DFT results

Crystal	Space group	Case	Functional	Result	expt.
Ca2SSe	P4/mmm	-	r2SCAN	calculated density 3.207 g/cm^3; average nearest-neighbor distance 2.914 Å; a-axis length 4.121 Å; c lattice constant 5.828 Å; mean bond length between the Ca site and its 6 nearest neighbours 2.914 Å	-
Sn3GeO6	R3	-	r²SCAN+rVV10	calculated density 5.432 g/cm^3; average nearest-neighbor distance 2.025 Å; a-axis length 5.264 Å; c lattice constant 20.05 Å; mean interatomic distance between tin and its 3 nearest neighbouring atoms 2.083 Å; mean interatomic distance between germanium and its 3 nearest neighbouring atoms 1.964 Å	-
HfZrPtS6	Cm	-	r²SCAN+rVV10	calculated density 5.672 g/cm^3; average nearest-neighbor distance 2.465 Å; a-axis length 13.44 Å; lattice constant b 3.613 Å; c lattice constant 8.252 Å; conventional unit cell angle β 106.2 °	-
ZnHgSe2	P-4m2	-	r2SCAN	calculated density 6.776 g/cm^3; average nearest-neighbor distance 2.520 Å; mean interatomic distance between zinc and its 4 nearest neighbouring atoms 2.472 Å; mean interatomic distance between mercury and its 4 nearest neighbouring atoms 2.665 Å	-
ZrFe4Au	F-43m	-1.5% isotropic strain within the (001) plane	r2SCAN	calculated density 10.17 g/cm^3; average nearest-neighbor distance 2.562 Å; smallest first-neighbour distance of gold 2.857 Å; longest center-to-vertex distance in the Au coordination polyhedron 3.005 Å; εzz (z normal to the (001) plane) 1.457 %	-
CaTiPd2	P4/mmm	-	r2SCAN	calculated density 6.696 g/cm^3; average nearest-neighbor distance 2.800 Å; a-axis length 3.236 Å; c lattice constant 7.125 Å; mean bond length between the Pd site and its 5 nearest neighbours 2.710 Å	-
Mg2CdZnTe4	R3m	-	HSE06	calculated density 4.641 g/cm^3; average nearest-neighbor distance 2.753 Å; a-axis length 4.529 Å; c lattice constant 44.53 Å; mean bond length between the Te site and its 4 nearest neighbours 2.777 Å	-
In2AlGaN2Sb2	Pm	-	r2SCAN	calculated density 5.585 g/cm^3; average nearest-neighbor distance 2.160 Å; a-axis length 6.088 Å; lattice constant b 3.315 Å; c lattice constant 8.871 Å; conventional unit cell angle β 96.85 °	-
K2MgH4	I4/mmm	-	PBEsol	calculated density 1.658 g/cm^3; average nearest-neighbor distance 2.219 Å; a-axis length 3.989 Å; c lattice constant 13.41 Å; mean bond length between the K site and its 9 nearest neighbours 2.796 Å	a = 4.036, c = 13.592 Å (diffraction)
Ta2MoIr	Fm-3m	-	r2SCAN	calculated density 16.60 g/cm^3; average nearest-neighbor distance 2.764 Å; a-axis length 6.384 Å; mean bond length between the Mo site and its 8 nearest neighbours 2.764 Å	-
PbNbO3	Pm-3m	-	PBEsol	calculated density 8.773 g/cm^3; average nearest-neighbor distance 2.187 Å; a-axis length 4.039 Å; mean bond length between the Pb site and its 12 nearest neighbours 2.856 Å	-
Li3InAg2At6	P31m	-	r2SCAN	calculated density 5.454 g/cm^3; average nearest-neighbor distance 2.931 Å; a-axis length 8.497 Å; c lattice constant 7.846 Å; mean bond length between the In site and its 4 nearest neighbours 3.435 Å	-